{"formula": "Si2Ni", "sg": "Fm-3m, #225", "xc": "DFT (PBEsol)", "average volume per atom [Å3/atom]": 13, "measured": "volume 13.17 Å³/atom (diffraction)"}
{"formula": "D019 Ti3Ga", "sg": "P63/mmc, #194", "case": "ε = +1.5% along [11-20], all other strain components zero", "xc": "r2SCAN meta-GGA", "lowest optical-branch frequency at the BZ center (negative for an imaginary mode) [cm-1]": 138.9}
{"formula": "hafnium titanate", "sg": "P-4m2, #115", "xc": "WC", "calculated E_gap [eV]": 2.4, "measured": "HfTiO4 (orthorhombic, Pbcn): optical gap 3.42 eV (nanostructure, nanocrystalline sputtered film, allowed indirect transition, optical transmission)"}
{"formula": "CdPbSeTe", "sg": "R3m", "xc": "HSE06@PBE", "calculated E_g (direct) [eV]": 1.484}
{"formula": "AlB2-type scandium diboride", "sg": "P6/mmm, #191", "case": "ε = +2% along [11-20], all other strain components zero", "xc": "DFT (PBEsol)", "average nearest-neighbour interatomic distance [Å]": 2.038, "smallest first-neighbour distance of scandium [Å]": 2.510, "longest Sc–X distance (X = first-shell neighbor) [Å]": 2.528}
{"formula": "AgAl7", "sg": "Pmmm, #47", "xc": "MACE-MPA-0 (machine-learned potential)", "lowest optical-branch frequency at the BZ center (negative for an imaginary mode) [cm-1]": 62.88}
{"formula": "WSeO6", "sg": "P4mm", "xc": "r2SCAN meta-GGA", "average volume per atom [Å3/atom]": 13}
{"formula": "magnesium tin nitride", "sg": "R3m, #160", "case": "(11-20) biaxial strain, ε = +2%", "xc": "PET-MAD-S 1.6 (machine-learned potential)", "lowest optical-branch frequency at the BZ center (negative for an imaginary mode) [cm-1]": 135.4}
{"formula": "anatase-type tin dioxide", "sg": "I41/amd, #141", "case": "at 9 GPa", "xc": "DFT (PBEsol)", "CBM effective mass [m₀]": 0.24, "measured": "SnO2 (P42/mnm) at ambient pressure: electron mass 0.3 m_e (density-of-states)"}
{"formula": "CoNi3Si8", "sg": "Pmmm, #47", "case": "(001) biaxial strain, ε_∥ = +2%, ε_⊥ = 0", "xc": "DFT-LDA", "DOS within ~0.4 eV of E_F [states/eV per atom]": 0.244}
{"formula": "NaBiSn2O6", "sg": "P4mm, #99", "xc": "DFT (PBE)", "enthalpy of formation [eV/atom]": -1.5}
{"formula": "KNaGeF6", "sg": "F-43m", "case": "-1.5% biaxial strain in the (001) plane", "xc": "DFT (PBEsol)", "lowest optical-branch frequency at the BZ center (negative for an imaginary mode) [cm-1]": -36.77}